DFT results

With r²SCAN, we obtain for CsCl-type LaCd a mass density of 6.88 g/cm³, an energy relative to the most stable decomposition products of -33 meV per atom, a cohesion energy of 2.87 eV per atom and a total DOS at the Fermi energy of 0.99 per eV per atom.
Calculations on Cr2 Mn1 O4 (space group Fd-3m, cubic) with GGA-PBE yield a calculated VBM–CBM gap of 1.55 eV. When Cr2 Mn1 O4 (Fd-3m) is measured, the band gap is 2.5 eV (single crystal, 10 K, optical conductivity onset from reflectivity).
With r²SCAN, we obtain for 15R-SiAlON (Al4SiO2N4) (space group R3m, rhombohedral) a ΔEf of -1.93 eV per atom.
With r2SCAN+rVV10, we obtain for Cs1 I11 Nb6 (space group P6_322, hexagonal) a volume per atom of 35.1 Å³/atom. As measured, it has a volume of 34.67 Å³/atom (diffraction).
With an optimally tuned hybrid (PBE-based, with a spin-orbit correction), we obtain for rhombohedral perovskite LaGaO3 an excess of the minimum direct energy gap over Eg as predicted by the optimally tuned hybrid of 0.12 eV.
With r²SCAN, we obtain for Mo1 Ti1 (space group Pm-3m, cubic) a calculated VBM–CBM gap of 0.00 eV.
Calculations on Br3 Fe1 K1 (space group Pnma, orthorhombic) with r2SCAN+U yield a volume per atom of 28.2 Å³/atom.
With r²SCAN, we obtain for C1 Cs2 O3 (space group P2_1/c, monoclinic) a volume per atom of 21.2 Å³/atom. Experimentally, it has a volume of 21.21 Å³/atom (diffraction).
With r²SCAN, we obtain for Cu2 P4 Sc2 Ta1 (space group P-3m1, trigonal) a total magnetic moment per atom of 0.00 μ_B/atom.
With r²SCAN, we obtain for CuPd2F6 (space group P21/c) a mass density of 5.52 g/cm³, an energy relative to the most stable decomposition products of 20 meV per atom and a cohesion energy of 3.46 eV per atom.
With GGA-PBE, we obtain for Na1 Rb3 Sn4 (space group Cmcm, orthorhombic) a ΔEf of -0.28 eV per atom.
With r2SCAN+U, we obtain for C1 Fe2 O9 Sr4 (space group Fmm2, orthorhombic) a total magnetic moment per atom of 0.00 μ_B/atom.
Calculations on Bi2 Ir1 Rh1 Ti2 (space group I-42d, tetragonal) with HSE yield a calculated direct band gap of 1.45 eV.
With PBE0, we obtain for Ag1 Cs2 F6 Sc1 (space group Fm-3m, cubic) a calculated direct band gap of 6.72 eV, a mass density of 4.75 g/cm³ and an energy relative to the most stable decomposition products of -26 meV per atom.
With r²SCAN, we obtain for Cs1 O6 Ta1 U1 (space group Imma, orthorhombic) a total magnetic moment per atom of 0.00 μ_B/atom.
Calculations on Cs1 F4 Fe1 (space group I-42m, tetragonal) with r²SCAN yield a volume per atom of 23.8 Å³/atom.
Calculations on cubic K2SiF6 (space group Fm-3m, cubic) with PBE0 yield a ΔEf of -3.30 eV per atom. Experiment gives K2SiF6 (Fm-3m) a formation enthalpy of -2956 kJ/mol (298 K).
With r2SCAN+U, we obtain for Cl3 Li1 Mn1 (space group P6_322, hexagonal) a maximum altermagnetic splitting ΔE_max of 0.30 eV, a mean altermagnetic spin-splitting energy ⟨ΔE⟩ of 0.046 eV and an altermagnetic (AM) stabilisation energy ΔE = min(E_non-AM) − min(EAM) of 6.9 meV per magnetic atom.
Calculations on C5 Si1 Ti4 (space group I4/m, tetragonal) with GGA-PBE yield a ΔEf of -0.42 eV per atom.
With r²SCAN, we obtain for Ag1 Cl2 Cs1 (space group I4/mcm, tetragonal) a mass density of 3.81 g/cm³ and an energy relative to the most stable decomposition products of 26 meV per atom.
With r2SCAN+U, we obtain for Ca3 Mn3 O9 Y1 (space group P1, triclinic) a calculated VBM–CBM gap of 0.68 eV.
With GGA-PBE, we obtain for Fe1 Na3 O4 (space group P2_1, monoclinic) a max. atomic moment of 1.95 Bohr magnetons, a saturation magnetization of 0.29 T and a ferromagnetic stabilization energy relative to the lowest competing magnetic order of 1 meV per magnetic atom.
With GGA-PBE, we obtain for O6 Th1 Ti2 (space group C2/c, monoclinic) a ΔEf of -3.31 eV per atom. In the lab, O6 Th1 Ti2 (C2/m) shows a formation enthalpy of -3097 kJ/mol (298 K, oxide melt drop solution calorimetry).
Calculations on Al1 B2 Li2 (space group P-6m2, hexagonal) with GGA-PBE yield a total magnetic moment per atom of 0.00 μ_B/atom.
Calculations on rutile FeF2 (space group P42/mnm) with HSE yield a total magnetic moment per atom of 0.00 μ_B/atom. In experiments on FeF2 (amorphous), the saturation moment per atom is 1.3 μB (film, approximate; saturated at high field, below 21 K, magnetization).
With r2SCAN+U, we obtain for O3 U2 (space group P-3m1, trigonal) a max. atomic moment of 2.20 Bohr magnetons, a saturation magnetization of 0.00 T and a ferromagnetic stabilization energy relative to the lowest competing magnetic order of -56 meV per magnetic atom.
With r2SCAN+D4, we obtain for AlSb2Te2Br5 (space group P-1) (anion: Br) a hydrolysis energy (forming HBr) of -0.81 eV per H₂O.
Calculations on PbFCl-type SrIF with HSE yield a calculated VBM–CBM gap of 5.53 eV.
With r2SCAN+rVV10, we obtain for B1 F3 Mg3 O3 (space group P6_3/m, hexagonal) a mass density of 3.05 g/cm³, an energy relative to the most stable decomposition products of -19 meV per atom and a cohesion energy of 5.68 eV per atom. Experimentally, B1 F3 Mg3 O3 (P63/m) has a density of 2.96 g/cm³ (nocerine).
With r²SCAN, we obtain for Al4 Ba3 Ge4 (space group P-6m2, hexagonal) a total magnetic moment per atom of 0.00 μ_B/atom.
With r2SCAN+U, we obtain for F2 O1 V1 (space group Cc, monoclinic) a max. atomic moment of 0.74 Bohr magnetons, a saturation magnetization of 0.00 T and a ferromagnetic stabilization energy relative to the lowest competing magnetic order of -5 meV per magnetic atom.
With r2SCAN+rVV10, we obtain for ReOCl3 (space group P21/c) a bulk modulus B0 of 16 GPa.